compound & space group & case & theory & remark & result & observed \\
\hline
InSrH$_3$ & Pm$\bar{3}$m & - & PET-OMat-S (machine-learned potential) & - & lowest zone-centre optic mode frequency (negative when imaginary) -310.9 1/cm & - \\
ScCu2GaO4 & P-3m1 & - & MACE-MPA-0 (machine-learned potential) & - & volume 12 Å3/atom & - \\
fcc gold & - & - & GGA-PBEsol & - & elastic stiffness constant C$_{44}$ 37.15 GPa; ν$_H$ 0.432; isotropic aggregate V$_P$ 3.305 km/s; polycrystalline shear wave velocity 1.140 km/s; Debye temperature derived from elastic moduli 150.2 K & C44 = 42.2 GPa (fcc), Poisson's ratio = 0.44 (polycrystal, 295 K), longitudinal speed of sound = 3200 m/s (298 K, approximate typical value), transverse speed of sound = 1200 m/s (293 K, hard drawn), Debye temperature = 165 K (fcc) \\
LuNaSSe & I4$_1$md & - & PET-MAD-S 1.6 (machine-learned potential) & - & enthalpy of formation -2.0 eV per atom & - \\
VW$_7$N$_8$ & P3m1 & - & optB88-vdW & - & theoretical band gap 0.0 eV & - \\
LiF$_2$ & - & two-dimensional structure, on the lattice of AgF2 & PBE+U & - & theoretical band gap 0.0 eV & - \\
Sr$_2$PH & P4/mmm & on the lattice of Sr2AsH & GGA-PBE & doubtful: differences from other cells or methods may come from unequal k-meshes, smearings or other settings & Hill-averaged shear modulus G$_H$ 21.84 GPa; Young's modulus (Voigt–Reuss–Hill average) 52.87 GPa; elastic stiffness constant C$_{11}$ 71.52 GPa; elastic stiffness constant C$_{12}$ 27.09 GPa; elastic stiffness constant C$_{13}$ 0.03 GPa; elastic stiffness constant C$_{33}$ 78.17 GPa & - \\
niobium pentoxide & Pmmn & +2.25% biaxial strain in the (010) plane & r2SCAN meta-GGA & - & conduction-band effective mass 0.83 m₀ & Nb2O5 (α): electron mass = 4 m_e (oxygen-deficient, n-type, Seebeck effect) \\
LaLuAl$_2$O$_6$ & I$\bar{4}$2m & at 3 GPa & GGA-PBE & - & volume 10 Å3/atom & - \\
CuAlSiSe$_4$ & Ama2 & - & GGA-PBE & - & volume 24 Å3/atom & - \\
Zn5SSe2Te2 & Imm2 & - & PBE0 & - & theoretical direct gap E$_g$,dir 2.637 eV & - \\
Mg$_5$STe$_4$ & R3m & - & PET-MAD-S 1.6 (machine-learned potential) & without LO-TO splitting & highest Γ-point phonon frequency 369 1/cm & - \\
Mo$_2$SeTe$_3$ & P3m1 & -1% uniaxial strain along [11-20] & PBE+D3(BJ) & - & volume 23 Å3/atom & - \\
Cr$_2$PbGeI$_2$ & - & two-dimensional structure, +1% biaxial strain in its plane & GGA-PBEsol & - & maximum local spin moment 3.634 Bohr magnetons & - \\
KBiZr$_2$O$_6$ & C2/m & - & DFT-LDA & - & direction-averaged hole mass m$_h$ (harmonic mean) 0.698 m₀ & - \\
strontium zirconate & Amm2 & - & GGA-PBE & doubtful & direction-averaged hole mass m$_h$ (harmonic mean) 1.390 m₀ & - \\
Cs2PbSnICl5 & Pmmm & - & DFT-LDA & doubtful: it includes the strain energy of another functional's geometry & enthalpy of formation -1.5 eV per atom & - \\
HfWV$_2$Si$_4$ & Pm & - & GGA-PBEsol & - & D$_{calc}$ 8.408 g/cm3; average nearest-neighbor distance ⟨d$_{NN}$⟩ 2.495 angstrom; unit cell dimension a 4.843 angstrom; cell parameter along the b axis 3.890 angstrom; cell length c 6.047 angstrom; conventional-cell β 91.43 degrees & - \\
lead chloride & Fm$\bar{3}$m & - & r2SCAN meta-GGA & - & ν$_H$ 0.364; isotropic aggregate V$_P$ 3.324 km/s; polycrystalline shear wave velocity 1.538 km/s; Debye temperature derived from elastic moduli 168.8 K & PbCl2 (orthorhombic, Pnma): Poisson's ratio = 0.342 (298 K, Hill average of single-crystal constants, Brillouin scattering elastic constants), longitudinal speed of sound = 2.698 km/s (298 K, isotropic Hill average from single-crystal constants, Brillouin scattering elastic constants), transverse speed of sound = 1.323 km/s (298 K, isotropic Hill average from single-crystal constants, Brillouin scattering elastic constants), Debye temperature = 148.7 K (298 K, from elastic constants, from Hill average velocities, Brillouin scattering elastic constants) \\
AgCu2Ge & Pm & -4.5% uniaxial strain along [010], other dimensions held & GGA-PBE & doubtful & E$_{strained}$ − E$_{unstrained}$ 16.35 meV per atom & - \\
CaHf$_2$O$_5$ & Cmcm & on the lattice of CaTi2O5 & GGA-PBE & - & theoretical band gap 4.7 eV & - \\
Li$_3$Mn$_3$AgO$_6$ & P1 & - & r2SCAN meta-GGA & - & theoretical band gap on the k-point mesh, which may exceed the true gap (0 if below 0.1 eV) 0.45 eV & - \\
Pb4SnTe5 & I4/mmm & - & PET-MAD-S 1.6 (machine-learned potential) & without LO-TO splitting & highest Γ-point phonon frequency 115 1/cm & - \\
W3Mo & R-3m & +1% biaxial strain in the (0001) plane & EAM (force field) & - & volume 16 Å3/atom & - \\
MgCdZn2O4 & R3m & +1.5% biaxial strain in the (0001) plane, other dimensions held & SevenNet-0 (machine-learned potential) & - & E$_{strained}$ − E$_{unstrained}$ 4.571 meV per atom; mean in-plane stress σ$_∥$ (positive = tensile) 3.523 GPa & - \\
RbSbO$_2$ & C2/c & - & GGA-PBE & doubtful: it includes the strain energy of another functional's geometry & enthalpy of formation -1.5 eV per atom & - \\
SnSSe & P$\bar{3}$m1 & +1.5% biaxial strain in the (0001) plane, other dimensions held & GW (G0W0 from PBE) & - & theoretical band gap 1.3 eV & SnSSe (alloy, P-3m1): band gap = 1.59 eV (nanostructure, diffuse reflectance) \\
BiSbSTe2 & - & sheet & HSE06@PBE & - & theoretical direct gap E$_g$,dir 1.383 eV & - \\
InLiZnS$_2$ & I$\bar{4}$m2 & - & GGA-PBEsol & - & lowest zone-centre optic mode frequency (negative when imaginary) -29.39 1/cm; mean high-frequency relative permittivity 8.567; long-wavelength index of refraction (isotropic average) 2.927 & - \\
CSi2 & Imm2 & - & GFN1-xTB (tight binding) & - & lowest zone-centre optic mode frequency (negative when imaginary) 181.6 1/cm & - \\
wurtzite aluminum nitride & P6$_3$mc & - & HSEsol & - & theoretical band gap 5.4 eV & band gap = 6.2 eV (2H, direct) \\
cadmium metastannate & Cm & -1% biaxial strain in the (100) plane & GGA-PBE & - & unit cell dimension a 13.62 angstrom; cell parameter along the b axis 3.239 angstrom; cell length c 6.709 angstrom; D$_{calc}$ 7.062 g/cm3; average nearest-neighbor distance ⟨d$_{NN}$⟩ 2.110 angstrom; smallest first-neighbour distance of cadmium 2.216 angstrom & unstrained CdSnO3 (perovskite type, Pnma): density = 7.615 g/cm³ (X-ray cell volume) \\